CeRu2B2 (Fddd) by r2SCAN meta-GGA => heat of formation -0.6 eV per atom
BaGeTeO6 (P312) by HSEsol => heat of formation -1.9 eV per atom
SrWMoO7 (Aem2) by r2SCAN meta-GGA => heat of formation -2.5 eV per atom
Cs2K2Ti3F12 (R-3m) by r2SCAN+U => heat of formation -3.2 eV per atom
NpCoSi2 (Cmcm) by r2SCAN meta-GGA => heat of formation -0.6 eV per atom
CoPt (P6_3/mmc) by r2SCAN meta-GGA => heat of formation 0.0 eV per atom [experiment: CoPt (P4/mmm): formation enthalpy -25 kJ/mol (thermochemical compilation)]
Cs2P4O11 (C2) by r2SCAN meta-GGA => heat of formation -2.3 eV per atom
LaYPd6 (P4/mmm) by r2SCAN meta-GGA => heat of formation -0.9 eV per atom
NaZnN (Pmn21) by r2SCAN meta-GGA => heat of formation -0.1 eV per atom
Mg2Ni4GeO8 (I4/mmm) by DFT (PBEsol) => heat of formation -1.5 eV per atom
La2NiRhO6 (P2_1/c) by HSE06 hybrid DFT => heat of formation -2.4 eV per atom
mercuric sulfate (C2/c) by r2SCANh => heat of formation -1.1 eV per atom [experiment: HgSO4 (orthorhombic, Pmn21): formation enthalpy -704.2 kJ/mol, or -1.216 eV/atom (298 K)]
La5Fe3O12 (P1) by DFT (PBE) => heat of formation -2.6 eV per atom
LuMnCo4 (F-43m) by r2SCAN meta-GGA => heat of formation -0.2 eV per atom
LiPaCu2P2 (P-3m1) by r2SCAN meta-GGA => heat of formation -0.7 eV per atom
BaPd(IO3)4 (P1) by DFT (PBE) => heat of formation -0.7 eV per atom
Cs4BSe2I3 (C2/m), NM calculation by r2SCAN meta-GGA => heat of formation -1.3 eV per atom
Ni2MnGa (Fm-3m) by DFT (PBE) => heat of formation -0.3 eV per atom [experiment: formation enthalpy -119 kJ/mol (give or take 0.04, by high-temperature direct reaction calorimetry)]
CsCl-type SmTl by r2SCAN meta-GGA => heat of formation -0.5 eV per atom
perovskite potassium copper trifluoride (I4/mcm) by HSE06+D3 => heat of formation -2.3 eV per atom
K2Li3InTe4 (P4_2/nnm) by HSEsol => heat of formation -1.0 eV per atom
Ta2Nb3Os4 (I4/mmm) by r2SCAN meta-GGA => heat of formation -0.2 eV per atom
FeBe2 (P-62m) by DFT (PBE) => heat of formation -0.1 eV per atom
CrSbO4 (Cmmm) by r2SCAN+rVV10 => heat of formation -2.0 eV per atom